First-principles data

At the DFT (PBEsol) level, SnSi$_{3}$ (space group Fmm2) shows a shear modulus (VRH average) of 34.38 GPa, a Young's modulus (Voigt–Reuss–Hill average) of 88.50 GPa, a polycrystalline Poisson's ratio ν (Hill average) of 0.287, an empirically predicted hardness H$_{V}$ of 5.192 GPa, a polycrystalline P-wave velocity of 5.785 km/s and a v$_{t}$ (polycrystal) of 3.162 km/s.
At the PET-OMAD-S (machine-learned potential) level, AlGaN$_{2}$ (space group P3m1) shows a volume per atom of 10.9 Å^3/atom.
According to DFT (r2SCAN), Rb (space group Im-3m) has a bulk modulus B of 3 GPa. As measured, it has a bulk modulus of 2.6 GPa (cubic, 298 K).
At the DFT (PBEsol) level, GaBP2 (space group P-4m2) shows an elastic Debye temperature θ$_{D}$ of 618.5 K.
At the DFT (LDA) level, half-Heusler NiTiSi shows an E$_{form}$ of -0.84 eV per atom.
At the DFT (r2SCAN) level, PtRuHfSi$_{2}$ (space group I$\bar{4}$m2) (remark: without LO-TO splitting) shows a highest phonon wavenumber at q = 0 (without LO–TO splitting) of 571 1/cm.
At the DFT (PBEsol) level, Ge$_{3}$Si (space group P$\bar{4}$m2) shows an E$_{form}$ of 0.01 eV per atom.
According to DFT (PBEsol), CsCl-type MgPd (space group Pm-3m) (+2% biaxial strain in the (001) plane) has a calculated band-gap energy of 0.00 eV.
According to PET-OMAD-S (machine-learned potential), cubic Laves phase Pt$_{2}$La has a bulk modulus B of 145 GPa.
At the PET-OMAD-S (machine-learned potential) level, Zn$_{4}$Li$_{4}$AsP$_{3}$ (space group P$\bar{4}$3m) shows an E$_{form}$ of -0.54 eV per atom.
According to DFT (PBEsol), CdTi$_{2}$ (space group I4/mmm) has a density of states within about 0.2 eV of the Fermi energy of 0.659 states/eV per atom, a direction-averaged Drude plasma frequency of 3.373 eV, an in-plane Drude plasma frequency of 3.445 eV, an intraband plasma energy for polarisation parallel to the c axis of 3.222 eV, a ⟨ρλ⟩ (orientational average) of 16.31 10⁻¹⁶ Ω m² and a product of resistivity and electron mean free path in the ab plane of 14.10 10⁻¹⁶ Ω m².
At the DFT (PBE) level, cubic BAs (space group F$\bar{4}$3m) (+2.4% isotropic strain within the (111) plane) shows a volume per atom of 14.6 Å^3/atom. When unstrained BAs (F-43m) is measured, the volume is 13.63 Å³/atom (diffraction).